{"compound": "SrAgZn2In", "space_group": "Imm2", "method": "DFT-PBEsol", "electrical resistivity at 300 K [micro-ohm cm]": 16.4}
{"compound": "TiNbAl4", "space_group": "No. 38", "method": "DFT-r2SCAN", "electrical resistivity at 300 K [micro-ohm cm]": 15.8}
{"compound": "WAl3", "space_group": "No. 25", "method": "DFT-PBEsol", "electrical resistivity at 300 K [micro-ohm cm]": 20.8}
{"compound": "Zr2N", "space_group": "No. 141", "method": "DFT-PBEsol", "electrical resistivity at 300 K [micro-ohm cm]": 35.7}
{"compound": "Ti3Ir2Ga3", "space_group": "P-62m", "method": "DFT-r2SCAN", "remark": "doubtful", "electrical resistivity at 300 K [micro-ohm cm]": 88.5}
{"compound": "Ti3C2Ga", "space_group": "No. 194", "method": "DFT-PBEsol", "electrical resistivity at 300 K [micro-ohm cm]": 17.4}
{"compound": "Ti3MoIr2", "space_group": "No. 65", "method": "DFT-r2SCAN", "electrical resistivity at 300 K [micro-ohm cm]": 18.7}
{"compound": "PtB", "space_group": "Pnma", "method": "DFT-PBEsol", "electrical resistivity at 300 K [micro-ohm cm]": 23.3}
{"compound": "SrMgZnSi2", "space_group": "No. 119", "method": "DFT-PBEsol", "electrical resistivity at 300 K [micro-ohm cm]": 38.8}
{"compound": "VIr3", "space_group": "No. 59", "method": "DFT-PBEsol", "electrical resistivity at 300 K [micro-ohm cm]": 21.2}
{"compound": "Pd2InAl", "space_group": "No. 123", "method": "DFT-r2SCAN", "electrical resistivity at 300 K [micro-ohm cm]": 8.6}
{"compound": "SrCoAl6", "space_group": "P4/mmm", "method": "DFT-r2SCAN", "electrical resistivity at 300 K [micro-ohm cm]": 15.4}
{"compound": "Ir5Rh", "space_group": "P4/mmm", "method": "DFT-r2SCAN", "electrical resistivity at 300 K [micro-ohm cm]": 5.6}
{"compound": "W3Ti", "space_group": "No. 225", "system": "fixed W3Mo cell", "method": "DFT-r2SCAN", "electrical resistivity at 300 K [micro-ohm cm]": 7.7}
{"compound": "SrSi2", "space_group": "No. 194", "method": "DFT-r2SCAN", "electrical resistivity at 300 K [micro-ohm cm]": 23.7}
{"compound": "V4ZnC2P", "space_group": "No. 187", "system": "fixed V4AlC2P cell", "method": "DFT-r2SCAN", "electrical resistivity at 300 K [micro-ohm cm]": 37.3}
{"compound": "B2 RuAl", "space_group": "Pm-3m", "system": "-1% biaxial strain in the (110) plane", "experimental value": "unstrained RuAl (Pm-3m): resistivity 14.3 μΩ cm (polycrystal, 300 K, van der Pauw)", "method": "DFT-r2SCAN", "electrical resistivity at 300 K [micro-ohm cm]": 6.5}
{"compound": "ScSbTe", "space_group": "No. 129", "method": "DFT-PBEsol", "electrical resistivity at 300 K [micro-ohm cm]": 19.1}
{"compound": "trigonal BaSi2", "space_group": "P-3m1", "method": "DFT-PBEsol", "electrical resistivity at 300 K [micro-ohm cm]": 26.7}
{"compound": "Hf4ZrRh", "space_group": "No. 123", "method": "DFT-PBEsol", "electrical resistivity at 300 K [micro-ohm cm]": 47.8}
{"compound": "CaGeC", "space_group": "P4/nmm", "method": "DFT-r2SCAN", "electrical resistivity at 300 K [micro-ohm cm]": 38.0}
{"compound": "SrPtAs", "space_group": "No. 187", "method": "DFT-PBEsol", "electrical resistivity at 300 K [micro-ohm cm]": 35.2}
{"compound": "CuAuTe2", "space_group": "No. 156", "method": "DFT-PBEsol", "electrical resistivity at 300 K [micro-ohm cm]": 44.3}
{"compound": "CaRhAl4Si2", "space_group": "No. 123", "method": "DFT-r2SCAN", "electrical resistivity at 300 K [micro-ohm cm]": 26.5}